Task: estimate the PET-OMAD-S (machine-learned potential) result for In5Sb3S (P6_3/mcm, #193).
Answer: cell volume per atom 26 Å3/atom

Task: estimate the r²SCAN result for CsCl-type LuZn.
Answer: cell volume per atom 21 Å3/atom
When it is measured, the volume is 21.27 Å³/atom (diffraction).

Q: What does GGA-PBEsol give for Hf6NO (P-3, #147) ((0001) biaxial strain, ε = +2%)?
A: The cell volume per atom is 17 Å3/atom.

Q: What does SevenNet-l3i5 (machine-learned potential) give for Ta12RhAuSb2 (Pmm2) (+1.6% biaxial strain in the (001) plane)?
A: The cell volume per atom is 19 Å3/atom.

Q: What does optB88-vdW give for CsTlNaYCl6 (F-43m, #216)?
A: The cell volume per atom is 30 Å3/atom.

Q: What does r²SCAN give for ScRhCoSi2 (C2, #5)?
A: The cell volume per atom is 14 Å3/atom.

Task: estimate the GFN1-xTB (tight binding) result for ordered In0.25Al0.75P0.75As0.25 (P3m1, #156).
Answer: cell volume per atom 23 Å3/atom

Q: What does PET-OMat-S (machine-learned potential) give for MgTiRh4Zn2 (I-4m2)?
A: The cell volume per atom is 14 Å3/atom.

Q: What does GGA-PBEsol give for C14H18Br2At2N2 (P-1) (-0.75% uniaxial strain along [100]) (remark: doubtful: the cell isn't fully relaxed)?
A: The cell volume per atom is 13 Å3/atom.

Task: estimate the MACE-MPA-0 (machine-learned potential) result for PdSnBiSb (Pm, #6) (remark: doubtful: it relaxed to a cell whose proportions differ from the given one's by over 8%).
Answer: cell volume per atom 33 Å3/atom

Task: estimate the MACE-MPA-0 (machine-learned potential) result for RePt3O6 (Cmmm, #65).
Answer: cell volume per atom 12 Å3/atom

Task: estimate the HSE result for lanthanum zirconate pyrochlore ((001) biaxial strain, ε = -2%).
Answer: cell volume per atom 14 Å3/atom
In experiments on unstrained La2Zr2O7 (Fd-3m), the volume is 14.35 Å³/atom (diffraction).